DFT results

1. Mo$_{3}$WSe$_{8}$ (space group Pmm2, No. 25), lattice fixed to that of WMo$_{3}$S$_{8}$: LDA calculated band gap 0.57 eV
2. L12 PtCo$_{3}$, at 5 GPa: SevenNet-l3i5 (machine-learned potential) (remark: without LO-TO splitting) highest phonon wavenumber at q = 0 (without LO–TO splitting) 234 cm⁻¹
3. VTi$_{2}$S$_{2}$Se$_{4}$ (space group P3m1, No. 156): LDA net spin moment 0.08 μB per atom
4. NbTaLiNaO$_{6}$ (space group C2, No. 5): MACE-MPA-0 (machine-learned potential) lowest zone-center optical phonon frequency (negative if imaginary) 51.27 cm⁻¹
5. alpha-quartz SiO2 (space group P3121), +2% biaxial strain in the (0001) plane: PBE volume per atom 13.9 Å³ per atom [expt.: unstrained SiO2 (P3221): volume = 13.03 Å³/atom (diffraction)]
6. wurtzite CuBr: GFN1-xTB (tight binding) bulk modulus B 50 GPa [expt.: CuBr (F-43m): bulk modulus = 36.6 GPa (powder, high-pressure neutron diffraction)]
7. Si$_{5}$GeN$_{8}$ (space group Pm, No. 6), +1.5% equibiaxial strain in (001): PBE length of lattice vector a 7.834 Å, length of lattice vector b 2.999 Å, c 7.708 Å, theoretical density 3.457 g cm⁻³, avg. NN distance r$_{NN}$ 1.756 Å, shortest N–X distance (X in the first shell) 1.726 Å
8. Ga$_{2}$CCl$_{2}$ (space group P$\bar{3}$m1, No. 164): rVV10 theoretical density 4.434 g cm⁻³, avg. NN distance r$_{NN}$ 2.356 Å, length of lattice vector a 3.330 Å, c 8.671 Å, average of the 3 shortest interatomic distances from the Ga site 2.217 Å
9. Cu$_{3}$Ir$_{3}$V$_{2}$ (space group P$\bar{4}$m2, No. 115): PBEsol net spin moment 0.18 μB per atom
10. NbSeTe, nanosheet, under an in-plane biaxial strain of -2%: r2SCAN work function 5.21 eV
11. rock-salt CdS (space group Fm$\bar{3}$m, No. 225): PBEsol volume per atom 19.7 Å³ per atom [expt.: CdS (F-43m): volume = 24.81 Å³/atom (diffraction)]
12. Fe$_{3}$Mo$_{5}$Zr$_{4}$ (space group C2/m, No. 12): EAM (force field) lowest zone-center optical phonon frequency (negative if imaginary) 98.77 cm⁻¹
13. alpha-GeTe (space group R3m): MACE-MPA-0 (machine-learned potential) (remark: doubtful: it includes the strain energy of another functional's geometry) enthalpy of formation -0.11 eV per atom [expt.: formation enthalpy = -33.5 kJ/mol]
14. FePtNi2 (space group F-43m): r2SCAN (remark: doubtful) N(E) within ~0.2 eV of E$_{F}$ 2.210 states/eV per atom, mean Fermi velocity ⟨v$_{F}$⟩ 1.670 10⁵ m/s
15. Hg$_{2}$La (space group P6/mmm, No. 191), -2% equibiaxial strain in (0001): PBEsol N(E) within ~0.2 eV of E$_{F}$ 0.760 states/eV per atom, mean Fermi velocity ⟨v$_{F}$⟩ 5.177 10⁵ m/s, average in-plane stress (tensile positive) -2.705 GPa
16. HfZr2Cr (space group Pmmm): PBEsol N(E) within ~0.2 eV of E$_{F}$ 1.481 states/eV per atom, mean Fermi velocity ⟨v$_{F}$⟩ 3.244 10⁵ m/s, spin polarization near E$_{F}$ -17.12 %, largest atomic spin magnetic moment 2.238 Bohr magnetons
17. Cd4SSeTe2 (space group C2/m): LDA N(E) within ~0.2 eV of E$_{F}$ 0.287 states/eV per atom
18. CdNd (space group Pm$\bar{3}$m, No. 221), (110) biaxial strain, ε$_{∥}$ = +2%, ε$_{⊥}$ = 0: PBEsol N(E) within ~0.2 eV of E$_{F}$ 4.177 states/eV per atom, mean Fermi velocity ⟨v$_{F}$⟩ 0.930 10⁵ m/s, spin polarization near E$_{F}$ 85.84 %, largest atomic spin magnetic moment 3.263 Bohr magnetons, elastic strain energy 6.250 meV per atom, average in-plane stress (tensile positive) 1.892 GPa
19. Ga6TeS2Se3 (space group P321), -2.4% biaxial strain in the (0001) plane: PBE+D3(BJ) (remark: doubtful) elastic strain energy 10.91 meV per atom
20. WMoTe4, sheet: r2SCAN length of lattice vector a 3.498 Å, length of lattice vector b 6.325 Å, avg. NN distance r$_{NN}$ 2.743 Å, separation of the outermost nuclei along the surface normal 4.121 Å
21. beta-InSe (space group P6$_{3}$/mmc, No. 194): LDA (VWN) (remark: doubtful: it includes the strain energy of another functional's geometry) total-energy difference E − E_R3m 2.03 meV per atom
22. Pb$_{2}$Ge (space group Fm$\bar{3}$m, No. 225): PBEsol volume per atom 29.6 Å³ per atom
23. GaSb: PBE0 calculated direct gap E$_{g}$,dir 1.337 eV [expt.: band gap = 0.7 eV (sphalerite)]
24. OsCoCa$_{2}$O$_{6}$ (space group P2$_{1}$/c, No. 14): PBE+U enthalpy of formation -2.29 eV per atom